Calculated properties

According to PBEsol, trigonal Cd₂AsCl (space group P3m1) (at 1.5 GPa) has a cell volume per atom of 27.1 Å³ per atom.
According to MACE-MPA-0 (machine-learned potential), Hf2Ta3NbC6 (space group Pm) has a cell volume per atom of 11.6 Å³ per atom.
According to rigid-ion Morse (force field), orthorhombic SnGeO₄ (space group Cmmm) has a cell volume per atom of 10.6 Å³ per atom.
According to PET-MAD-S 1.6 (machine-learned potential), rhombohedral TiSnSi₈C₁₀ (space group R3m) has a cell volume per atom of 11.2 Å³ per atom.
At the MACE-MPA-0 (machine-learned potential) level, zinc-blende copper monobromide shows a cell volume per atom of 23.7 Å³ per atom. Experimentally, it has a volume of 23.03 Å³/atom (diffraction).
At the PET-OMat-S+D3(BJ) (machine-learned potential) level, orthorhombic AlB₇N₈ (space group Imm2) (at 2 GPa) shows a cell volume per atom of 8.8 Å³ per atom.
At the PET-OMat-S (machine-learned potential) level, trigonal Ti₂Ta₃Nb₃C₄ (space group P3m1) (uniaxial strain ε = -1.5% along [0001]) shows a cell volume per atom of 13.8 Å³ per atom.
At the PBEsol level, tetragonal Mg₃Na₂P₂S (space group P4/mmm) (biaxial ε_∥ = -2.4%, (001) plane) shows a cell volume per atom of 18.0 Å³ per atom.
At the LDA level, CuAlTe2 (space group P3m1) (+1% biaxial strain in the (0001) plane) shows a cell volume per atom of 26.5 Å³ per atom.
According to PBEsol, YCd (space group Pm-3m) has a cell volume per atom of 25.1 Å³ per atom. In the lab, it shows a volume of 25.72 Å³/atom (diffraction).
At the rev-vdW-DF2 level, monoclinic CdPb₂Te₃ (space group C2) shows a cell volume per atom of 35.4 Å³ per atom.
According to EAM (force field), cubic Fe₅Mo₃ (space group Im-3m) has a cell volume per atom of 13.1 Å³ per atom.
At the PET-OMat-S (machine-learned potential) level, cubic zinc gallium sulfide (space group Fd-3m) shows a cell volume per atom of 19.2 Å³ per atom.
According to PET-OMAD-S (machine-learned potential), HfTiO4 (space group I-4m2) has a cell volume per atom of 12.6 Å³ per atom.
At the PET-OMat-S (machine-learned potential) level, CaSnS3 (space group R3m) shows a cell volume per atom of 23.1 Å³ per atom.
According to Stillinger-Weber (force field), orthorhombic CdHgZnSe₃ (space group Imm2) has a cell volume per atom of 26.1 Å³ per atom.
According to rev-vdW-DF2, rhombohedral SnZnS₂ (space group R-3m) has a cell volume per atom of 25.0 Å³ per atom.
At the SCAN level, monoclinic AgIn₂ (space group C2/m) shows a cell volume per atom of 21.8 Å³ per atom. As measured, AgIn2 (I4/mcm) has a volume of 22.17 Å³/atom (diffraction).
According to Stillinger-Weber (force field), trigonal CdZnTe₂ (space group P3m1) has a cell volume per atom of 31.0 Å³ per atom.
According to PBEsol, hexagonal TaVN₂ (space group P-6) has a cell volume per atom of 10.1 Å³ per atom.
At the r2SCAN level, tetragonal NbRu (space group P4/mmm) shows a cell volume per atom of 15.8 Å³ per atom. Measurements on NbRu (P4/mmm) find a volume of 15.88 Å³/atom (diffraction).
At the r2SCAN level, orthorhombic lanthanum manganese oxide (biaxial ε_∥ = -0.8%, (001) plane) shows a cell volume per atom of 11.9 Å³ per atom. As measured, unstrained LaMnO3 (Pnma) has a volume of 12.12 Å³/atom (diffraction).
At the PBE+D3(BJ) level, trigonal tellurium (biaxial ε_∥ = +2%, (0001) plane) shows a cell volume per atom of 32.8 Å³ per atom. Experiment gives unstrained Te (P3121) a volume of 34.00 Å³/atom (diffraction).
At the PET-MAD-S 1.6+D3(BJ) (machine-learned potential) level, MgZnSe2 (space group P3m1) (P3m1 order with 25% unlike pairs) shows a cell volume per atom of 24.1 Å³ per atom.